ordered Ge0.5Si0.5O2 in C222_1, No. 20, +1% biaxial strain in the (010) plane; PBEsol; unit cell dimension a: 7.136 angstrom; unit cell dimension b: 7.054 angstrom; cell length c: 7.077 angstrom; crystallographic density Dx: 3.071 g/cm³; mean distance to the closest neighbouring atom: 1.648 angstrom; shortest bond length from Si to its first coordination sphere: 1.628 angstrom
In6GaAlN8 in P3m1, No. 156, -1.5% uniaxial strain along [0001]; PBEsol; average transverse strain: 0.407 %
alpha-WO3 in P4/nmm, No. 129; PBE (remark: doubtful: it includes the strain energy of another functional's geometry); ΔE relative to P21/c: 6.26 meV/atom
NbWMo2S8 in Pmm2, No. 25; rev-vdW-DF2; longest Nb–neighbour distance in the first coordination sphere: 2.456 angstrom
Ir2Ni2SiGe3 in Pm, +2% biaxial strain in the (001) plane; PET-OMAD-S (machine-learned potential); strain energy: 8.184 meV/atom; mean in-plane stress σ∥ (positive = tensile): 4.576 GPa
SnGeSi4 in P3m1, No. 156, -1.5% uniaxial strain along [1-100]; GFN1-xTB (tight binding); average volume per atom: 23.7 A^3/atom
SrHg2SnO5 in P3m1; MS2 (remark: doubtful: it includes the strain energy of another functional's geometry); formation energy per atom: -1.06 eV atom⁻¹
Li4Co4PAs3 in Amm2, No. 38; PBEsol; DOS within ~0.4 eV of EF: 0.610 states/eV per atom
TaSiCSn in Pmm2, No. 25, -2.4% biaxial strain in the (001) plane, other dimensions held; PBEsol (remark: doubtful); strain energy: 17.75 meV/atom
PbSiSb2 in R3m, No. 160; rev-vdW-DF2; unit cell dimension a: 4.160 angstrom; cell length c: 28.12 angstrom; crystallographic density Dx: 5.660 g/cm³; mean distance to the closest neighbouring atom: 2.700 angstrom; shortest bond length from Pb to its first coordination sphere: 2.949 angstrom; longest Pb–neighbour distance in the first coordination sphere: 2.949 angstrom
CuGe2SnO5 in P3m1, No. 156; rev-vdW-DF2; average volume per atom: 14.8 A^3/atom
Ti4N4SO in Cm, No. 8, +2.25% shear strain between [001] and [010]; PET-OMat-S (machine-learned potential); strain energy: 0.495 meV/atom; shearing stress (τ): 0.421 GPa
WO2 in P4_2/mnm, No. 136, on the lattice of HfO2; revPBE; DOS within ~0.2 eV of EF: 0.892 states/eV per atom
NiPS3 in C2/m; PBE; total magnetic moment per atom: 0.00 μB per atom
LiV2O4 in Fd-3m; PBEsol; unit cell dimension a: 8.148 angstrom; crystallographic density Dx: 4.244 g/cm³; mean distance to the closest neighbouring atom: 1.918 angstrom; shortest bond length from V to its first coordination sphere: 1.961 angstrom; longest V–neighbour distance in the first coordination sphere: 1.961 angstrom; vs experimental value: a = 8.24 Å (cubic spinel, diffraction)
hexagonal WN in P-6m2, No. 187, -0.75% uniaxial strain along [11-20]; LDA; calculated band gap: 0.00 eV
hcp Y, at 3 GPa; PBE; DOS within ~0.2 eV of EF: 1.930 states/eV per atom
YIn2N3 in C2/c; r2SCAN; effective mass of electrons: 0.16 m₀
Si5C3 in Cm, -1.6% biaxial strain in the (001) plane; GFN1-xTB (tight binding); average volume per atom: 13.4 A^3/atom
CsCl-type AgF, -2% biaxial strain in the (001) plane; LDA; softest optical mode frequency at q = 0 (negative if unstable): 186.7 1/cm
PtSiCSn in P3m1, No. 156; optB88-vdW; DOS within ~0.2 eV of EF: 0.293 states/eV per atom
PbO in Pmn21, -0.75% biaxial strain in the (010) plane; HSE06@PBE; calculated lowest direct band-gap energy E_dir: 2.639 eV; vs experimental value: unstrained PbO (P4/nmm): smallest direct gap = 2.84 eV (300 K, optical absorption)
GaInSb2 in P3m1; LDA (remark: doubtful); G_Hill: 19.78 GPa; E_VRH: 52.40 GPa; elastic stiffness constant C11: 74.30 GPa; elastic stiffness constant C12: 46.53 GPa; elastic stiffness constant C13: 25.38 GPa; elastic stiffness constant C33: 105.7 GPa
ordered In0.5Ga0.5S in P-6m2, No. 187, +2.25% biaxial strain in the (0001) plane; HSE06@PBE; calculated lowest direct band-gap energy E_dir: 1.345 eV
GeSi7C8 in R3m, +1.6% biaxial strain in the (0001) plane; PET-OMat-S (machine-learned potential); strain energy: 8.954 meV/atom; mean in-plane stress σ∥ (positive = tensile): 8.127 GPa
Sr2TiNbO6 in P4/mmm, No. 123, +0.8% biaxial strain in the (100) plane; PET-MAD-S 1.6 (machine-learned potential); strain energy: 1.763 meV/atom; mean in-plane stress σ∥ (positive = tensile): 2.708 GPa
Ti4PtAl7 in Pmmm; PET-OMat-S (machine-learned potential); formation energy per atom: -0.53 eV atom⁻¹
NiCu2Al in Cmmm, No. 65, -3% biaxial strain in the (010) plane; PBE; calculated band gap: 0.00 eV
fluorite ZrO2, at 9 GPa; PBE; effective mass of electrons: 0.77 m₀
ordered Hf0.5Zr0.5O2 in Cmmm, No. 65, +3% biaxial strain in the (001) plane; PBEsol; softest optical mode frequency at q = 0 (negative if unstable): 110.6 1/cm; ε∞ (isotropic average): 4.895; polarization-averaged long-wavelength refractive index: 2.212
CsBe2BO3F2 in R32, No. 155; r2SCAN; static dielectric constant κ: 4.9
GaAl2PAs2 in I-4m2, No. 119, +3% biaxial strain in the (001) plane; GFN1-xTB (tight binding) (remark: without LO-TO splitting); highest phonon wavenumber at q = 0 (without LO–TO splitting): 370 1/cm